First-principles data

| compound | symmetry | case | functional | remark | result | measured |
|---|---|---|---|---|---|---|
| As2SeS2O2 | C2/c | - | r2SCAN-L | - | electron effective mass m* 1.23 m₀ | - |
| AgAuCl₄ | C2/m, No. 12 | under uniaxial strain of +4.5% in the [001] direction, other dimensions fixed | HSE06+D3 | - | theoretical bandgap 2.00 eV | - |
| C₁₆H₁₀ZnN₄O₂ | P-1, No. 2 | under 4 GPa pressure | HSE06+D3 | - | theoretical bandgap 3.19 eV | - |
| SrAl2ZrO6 | R32 | on the lattice of BaAl2ZrO6 | PBE0-1/3 | - | theoretical direct gap E_g,dir 6.516 eV | - |
| TaPt₂S₃Se₃ | P3m1, No. 156 | - | r2SCAN+D3(BJ) | - | mean atomic volume 20.6 Å³ per atom | - |
| HfZrSn₂S₈ | P2/m, No. 10 | +4.5% [100]/[010] shear strain | PBEsol0 | - | theoretical direct gap E_g,dir 2.224 eV | - |
| Ag₆AsPS₆ | R3, No. 146 | under 1 GPa pressure | HSE06@PBE | - | theoretical bandgap 1.86 eV | - |
| SrIrNi | Imma | +1.6% uniaxial strain along [100] | PET-OMat-S (machine-learned potential) | - | strain energy per atom 2.452 meV per atom; uniaxial tensile stress (negative in compression) 2.659 GPa | - |
| Mn₄SnSe₈ | R-3m, No. 166 | ↑↓↑↓ spin stacking of (10-10) planes | r²SCAN | - | net magnetic moment μ 0.06 μ_B/atom | - |
| Mn3Fe2Ni2 | R3m | - | r²SCAN | - | mean atomic volume 10.3 Å³ per atom | - |
| Cs₂PdO₂ | Immm, No. 71 | - | r²SCAN | - | bulk elastic modulus 57 GPa | - |
| TiMnCrO₆ | P312, No. 149 | - | GGA-PBEsol | not the ground state | DOS within ~0.2 eV of E_F 0.432 states/eV per atom; spin polarization ratio near the Fermi energy 99.89 %; largest atomic spin magnetic moment 2.633 μ_B | - |
| TaW₂B₄ | Immm, No. 71 | +3.38% [100]/[010] shear strain | r²SCAN | - | ⟨d_NN⟩ 2.037 Å; shortest B–X distance (X in the first shell) 1.823 Å; d_max from B to its first coordination shell 1.825 Å | - |
| In₂AlN₃ | P3m1, No. 156 | under uniaxial strain of +1.5% in the [0001] direction, other dimensions fixed | LDA | - | electron effective mass m* 0.07 m₀ | - |
| MoMn2Ga | Fm-3m | - | AM05 | - | mean atomic volume 12.3 Å³ per atom | - |
| RuAg₂O₂F₄ | C2/m, No. 12 | biaxially strained by -2% in the (010) plane | HSE06 | - | theoretical direct gap E_g,dir 2.124 eV | - |
| B₅N₂Sb₃ | Cm, No. 8 | - | r²SCAN | - | crystal density 5.701 g cm⁻³; ⟨d_NN⟩ 1.840 Å; lattice parameter a 10.61 Å; unit cell dimension b 3.432 Å; cell length c 8.130 Å; angle between the a and c axes of the conventional cell 118.3 degrees | - |
| YSc₂BN₄ | Pmmm, No. 47 | - | PET-OMat-S (machine-learned potential) | without LO-TO splitting | maximum zone-center phonon frequency (no LO-TO splitting) 714 cm⁻¹ | - |
| antifluorite Mg₂Ge | Fm-3m, No. 225 | - | GGA-PBEsol | - | bulk elastic modulus 53 GPa | bulk modulus 54.6 GPa (single crystal, from measured single-crystal elastic constants) |
| W₂IrPtNi₂ | P4mm, No. 99 | - | GGA-PBEsol | - | bulk elastic modulus 290 GPa | - |
| CoNi₄Ag₃ | Cmmm, No. 65 | - | r2SCAN+rVV10 | - | net magnetic moment μ 0.54 μ_B/atom | - |
| Pb₂ZrSnO₆ | Pmm2, No. 25 | biaxially strained by +2% in the (001) plane | HSE06 | - | mean atomic volume 14.5 Å³ per atom | - |
| Sr₂Pt₆Si | C2/m, No. 12 | - | HSE06 | - | DOS within ~0.2 eV of E_F 0.247 states/eV per atom | - |
| MoCo4Al5 | P4/mmm | +1.2% biaxial strain in the (001) plane | r²SCAN | - | mean atomic volume 12.2 Å³ per atom | - |
| WCr₂PtN | P4/mmm, No. 123 | - | TM | - | DOS within ~0.4 eV of E_F 0.781 states/eV per atom; largest atomic spin magnetic moment 1.773 μ_B | - |
| Na2CN2 | C2/m | - | HSE06 | - | lattice parameter a 5.020 Å; unit cell dimension b 4.989 Å; cell length c 5.617 Å; crystal density 2.174 g cm⁻³; ⟨d_NN⟩ 1.701 Å; angle between the a and c axes of the conventional cell 110.9 degrees | - |
| Ba₂LaTaO₆ | C2/m, No. 12 | -1% axial strain in the [100] direction | CHGNet 0.3.0 (machine-learned potential) | - | strain energy per atom 0.540 meV per atom; uniaxial tensile stress (negative in compression) -1.079 GPa | - |
| TiIrGa₅ | P4/mmm, No. 123 | - | LDA | doubtful: it includes the strain energy of another functional's geometry | heat of formation -0.40 eV atom⁻¹ | - |
| β-Mn₂V₂O₇ | - | (001) in-plane biaxial strain of -2.4%, no out-of-plane cell relaxation | GAM | without LO-TO splitting | maximum zone-center phonon frequency (no LO-TO splitting) 845 cm⁻¹ | - |
| XeC₂O₄F₂ | C2/m, No. 12 | (100) in-plane biaxial strain of -4.5%, no out-of-plane cell relaxation | r2SCAN+D3(BJ) | - | strain energy per atom 9.900 meV per atom; ⟨σ_∥⟩ (tension positive) -1.772 GPa | - |
| Cs₂CdSe₂ | Ibam, No. 72 | lattice fixed to that of Cs₂CdS₂ | HSE06 | - | theoretical bandgap 3.16 eV | - |
| Hf3Mn3Ru4Ir2 | P4/mmm | - | GGA-PBEsol | without LO-TO splitting | maximum zone-center phonon frequency (no LO-TO splitting) 237 cm⁻¹ | - |